Computed values

Mg(OH)I (Pnma); r2SCAN+rVV10; volume per atom 17.4 A^3/atom
Pr$_2$ThCo$_4$I (P$\bar{6}$m2); PBEsol; volume per atom 21.2 A^3/atom
NaNiF$_3$ (Cmcm); r2SCAN; volume per atom 11.0 A^3/atom; vs experimental value: volume 11.26 Å³/atom (293 K, diffraction)
MgTiW3N6 (P-31m); r2SCAN; volume per atom 10.3 A^3/atom
KAgBr$_3$ (R$\bar{3}$c); r2SCAN+rVV10; volume per atom 29.3 A^3/atom
D011 NiAl$_3$; r2SCAN; volume per atom 14.3 A^3/atom
YNi2Si2 (I4/mmm); r2SCAN; volume per atom 14.8 A^3/atom; vs experimental value: volume 14.97 Å³/atom (diffraction)
ScCuSn (P63mc); r2SCAN; volume per atom 19.1 A^3/atom
BaSi$_2$ (P6/mmm); r2SCAN+rVV10; volume per atom 24.8 A^3/atom; vs experimental value: volume 26.87 Å³/atom (diffraction)
BaIrGe$_3$ (I4mm); r2SCAN+rVV10; volume per atom 21.0 A^3/atom
Li$_3$SbSe$_4$ (P$\bar{4}$3m); r2SCAN+rVV10; volume per atom 30.5 A^3/atom
LaIr (Cmcm); PBE; volume per atom 24.3 A^3/atom
LaScPt (I4/mmm); r2SCAN; volume per atom 24.7 A^3/atom
LuYAl₂O₆ (R3, #146); r2SCAN; volume per atom 10.0 A^3/atom
YCu2TlP2 (P-3m1); r2SCAN; volume per atom 19.6 A^3/atom
Dy$_2$NiSi$_2$ (Immm); r2SCAN; volume per atom 18.8 A^3/atom
Th$_2$O$_2$Te (I4/mmm); r2SCAN; volume per atom 20.8 A^3/atom
ordered Hg$_{0.4}$Cd$_{0.6}$Cl$_2$ (R$\bar{3}$m); r2SCAN+rVV10; volume per atom 31.9 A^3/atom
K$_2$CuSb (Cmcm); r2SCAN+rVV10; volume per atom 31.7 A^3/atom
Y$_3$Ni$_4$Si$_4$ (I4/mmm); r2SCAN; volume per atom 16.4 A^3/atom
BaRu$_2$GeAs (I4mm); r2SCAN; volume per atom 21.2 A^3/atom
ScIrAs (P$\bar{6}$2m); PBE; volume per atom 16.7 A^3/atom
LaNiGe (P4/nmm); r2SCAN+rVV10; volume per atom 20.6 A^3/atom
Ca2P2Se6 (P21/c); r2SCAN+rVV10; volume per atom 24.7 A^3/atom; vs experimental value: volume 24.90 Å³/atom (diffraction)
Na$_3$Al$_3$(PO$_4$)$_4$ (C2/c); r2SCAN; volume per atom 11.8 A^3/atom
K$_2$Cu$_2$Te$_5$ (Cmcm); r2SCAN+rVV10; volume per atom 28.9 A^3/atom
Ac$_2$Rh$_5$B$_4$ (Fmmm); r2SCAN; volume per atom 14.8 A^3/atom
InHf3N2 (P63/mmc), no spin; r2SCAN; volume per atom 15.0 A^3/atom
alpha-BaCu$_2$S$_2$; r2SCAN; volume per atom 19.3 A^3/atom; vs experimental value: volume 19.51 Å³/atom (diffraction)
BaLaGaO4 (P212121); r2SCAN; volume per atom 15.3 A^3/atom; vs experimental value: volume 15.42 Å³/atom (diffraction)
alpha-Sn (Fd$\bar{3}$m); PBE; volume per atom 36.8 A^3/atom; vs experimental value: volume 34.19 Å³/atom (diffraction)
CaPdAs (P6$_3$/mmc); r2SCAN; volume per atom 21.4 A^3/atom